## MgAgAs-type hafnium nickel tin, temperature: 300
r²SCAN results
lattice thermal conductivity along c at 300 K by the Boltzmann equation in r2SCAN: 19.07 W/(m K)
experimental value: thermal conductivity = 12 W/(m K) (300 K)

## monoclinic Ti5Te8 [C2/m]
r²SCAN results
bulk modulus: 47 GPa